{"formula": "hexagonal CdTe", "case": "+2% biaxial strain in the (11-20) plane", "xc": "revPBE+SOC", "calculated band gap Eg [eV]": 0.45, "expt.": "CdTe (P63mc): band gap = 1.47 eV (film, UV-Vis absorption)"}
{"formula": "Zn2PbMgTe4", "sg": "P-4m2, No. 115", "case": "on the lattice of MgCdZn2Te4", "xc": "PBE+D3(BJ)", "calculated band gap Eg [eV]": 0.81}
{"formula": "Al2InBN4", "sg": "Pm, No. 6", "xc": "DFT (PBE)", "calculated band gap Eg [eV]": 2.19}
{"formula": "Hg5CdTe6", "sg": "C2, No. 5", "case": "+3% biaxial strain in the (001) plane", "xc": "DFT (PBE)", "calculated band gap Eg [eV]": 0.68}